At the MACE-MPA-0 (machine-learned potential) level, Sr$_{2}$NbO$_{4}$ (I4/mmm) (remark: without LO-TO splitting) shows a highest optical phonon frequency at Γ of 556 1/cm.
At the PET-MAD-S 1.6 (machine-learned potential) level, TaMo$_{2}$ (Fd$\bar{3}$m) (remark: without LO-TO splitting) shows a highest optical phonon frequency at Γ of 411 1/cm.
According to PBEsol+D3(BJ), AgAlO$_{2}$ (silver aluminium oxide) (P6$_{3}$/mmc) (uniaxially strained by +2% along [0001]) (remark: without LO-TO splitting) has a highest optical phonon frequency at Γ of 785 1/cm. Measurements on unstrained AgAlO2 (3-layer polytype, R-3m) find a highest zone-centre phonon of 711 cm⁻¹ (powder, Raman).
At the rev-vdW-DF2 level, NbMo$_{3}$ (Fm$\bar{3}$m) (remark: without LO-TO splitting) shows a highest optical phonon frequency at Γ of 244 1/cm.
According to SevenNet-l3i5 (machine-learned potential), In$_{3}$Al$_{2}$AsSb$_{4}$ (R3m) ((0001)-plane biaxial strain: -1.5%) (remark: without LO-TO splitting) has a highest optical phonon frequency at Γ of 324 1/cm.
According to LDA, BiGaO3 (R-3) (remark: without LO-TO splitting) has a highest optical phonon frequency at Γ of 672 1/cm.
At the PBEsol level, RuO2 (P42/mnm) (remark: without LO-TO splitting) shows a highest optical phonon frequency at Γ of 715 1/cm. Measurements on it find a highest zone-centre phonon of 716 cm⁻¹ (rutile, single crystal, B2g, highest of Raman-active modes only, Raman scattering).
According to MACE-MPA-0 (machine-learned potential), Y$_{2}$AsN (P4/mmm) (external pressure of 5 GPa) (remark: without LO-TO splitting) has a highest optical phonon frequency at Γ of 301 1/cm.
According to r2SCAN+D3(BJ), 1T-HfSe2 (P-3m1) (-0.8% uniaxial strain along [1-100]) (remark: without LO-TO splitting) has a highest optical phonon frequency at Γ of 223 1/cm.
According to HISS, BaSe$_{2}$S (P$\bar{4}$2$_{1}$m) (uniaxially strained by -3% along [100]) (remark: without LO-TO splitting) has a highest optical phonon frequency at Γ of 419 1/cm.
At the GFN1-xTB (tight binding) level, Ga$_{4}$NP$_{2}$As (Cm) ((001)-plane biaxial strain: -1.2%) (remark: without LO-TO splitting) shows a highest optical phonon frequency at Γ of 398 1/cm.
At the PBEsol level, LaCo$_{2}$Si (R$\bar{3}$m) (remark: without LO-TO splitting) shows a highest optical phonon frequency at Γ of 387 1/cm.
According to PET-OMat-S (machine-learned potential), HfTiC (Pmn21) (remark: without LO-TO splitting) has a highest optical phonon frequency at Γ of 615 1/cm.
According to PET-MAD-S 1.6 (machine-learned potential), CdHgSTe (Pmm2) (+0.8% biaxial strain in the (001) plane) (remark: without LO-TO splitting) has a highest optical phonon frequency at Γ of 251 1/cm.
At the r2SCAN level, CsTaTeO6 (P312) (remark: without LO-TO splitting) shows a highest optical phonon frequency at Γ of 740 1/cm.
At the HSE06 level, Ti$_{4}$FeNi (P4/mmm) (remark: without LO-TO splitting) shows a highest optical phonon frequency at Γ of 355 1/cm.
At the SevenNet-l3i5 (machine-learned potential) level, PdIn (Pm-3m) (-0.8% uniaxial strain along [110]) (remark: without LO-TO splitting) shows a highest optical phonon frequency at Γ of 126 1/cm.
At the PBEsol level, LaCu$_{4}$In (F$\bar{4}$3m) ((001)-plane biaxial strain: +1%) (remark: without LO-TO splitting) shows a highest optical phonon frequency at Γ of 223 1/cm.
According to r2SCAN, LaRu2SiAs (I4mm) (-1% biaxial strain in the (001) plane) (remark: without LO-TO splitting) has a highest optical phonon frequency at Γ of 384 1/cm.
At the r2SCAN level, ZnAl (R$\bar{3}$m) (remark: without LO-TO splitting) shows a highest optical phonon frequency at Γ of 294 1/cm.
According to PBEsol, In2Au3Sb5 (R3m) (remark: without LO-TO splitting) has a highest optical phonon frequency at Γ of 168 1/cm.
At the PET-OMat-S (machine-learned potential) level, Ag$_{4}$InBi$_{3}$Sb$_{4}$ (Pm) (remark: without LO-TO splitting) shows a highest optical phonon frequency at Γ of 132 1/cm.
According to r2SCAN, hexagonal diamond elemental silicon ([1$\bar{1}$00], [0001] shear strain component = +1.5%) (remark: without LO-TO splitting) has a highest optical phonon frequency at Γ of 514 1/cm. Experiment gives unstrained Si (4-layer polytype, P63/mmc) a highest zone-centre phonon of 516 cm⁻¹ (powder, Raman at room temperature).
At the HSE06+D3 level, CO$_{2}$ (carbon dioxide) (Pa$\bar{3}$) (remark: without LO-TO splitting) shows a highest optical phonon frequency at Γ of 2455 1/cm. Experiment gives CO2 (alpha-CO2 (cubic), Pa-3) a highest zone-centre phonon of 2344 cm⁻¹ (film, 65 K, infrared transmission spectroscopy).
At the r2SCAN level, MgV$_{2}$O$_{6}$ (magnesium metavanadate) (C2/m) (remark: doubtful: this method may have relaxed the cell to another structure than the given one; without LO-TO splitting) shows a highest optical phonon frequency at Γ of 1015 1/cm. When it is measured, the highest zone-centre phonon is 922 cm⁻¹ (monoclinic brannerite-type, powder, 300 K, Raman).
According to r2SCAN, CdHgZn$_{5}$O$_{7}$ (R3m) (remark: without LO-TO splitting) has a highest optical phonon frequency at Γ of 592 1/cm.
At the PET-OMat-S (machine-learned potential) level, kesterite-type copper zinc tin selenide ((100)-plane biaxial strain: -0.5%) (remark: without LO-TO splitting) shows a highest optical phonon frequency at Γ of 211 1/cm. As measured, unstrained Cu2ZnSnSe4 (I-4) has a highest zone-centre phonon of 236 cm⁻¹ (powder, Raman).
At the PBEsol level, BaHfAs2O8 (C2/m) (at 8 GPa) (remark: without LO-TO splitting) shows a highest optical phonon frequency at Γ of 931 1/cm.
At the r2SCAN level, CaPtMnSi2 (I-4m2) (remark: without LO-TO splitting) shows a highest optical phonon frequency at Γ of 375 1/cm.
According to r2SCAN, GaGe$_{2}$P (I$\bar{4}$2d) (remark: without LO-TO splitting) has a highest optical phonon frequency at Γ of 365 1/cm.
At the vdW-DF3-opt2 level, CsKNaP (P$\bar{3}$m1) (remark: doubtful: it relaxed to a cell whose proportions differ from the given one's by over 8%; without LO-TO splitting) shows a highest optical phonon frequency at Γ of 182 1/cm.
At the r2SCAN level, SrN$_{6}$ (Fddd) (remark: without LO-TO splitting) shows a highest optical phonon frequency at Γ of 2183 1/cm.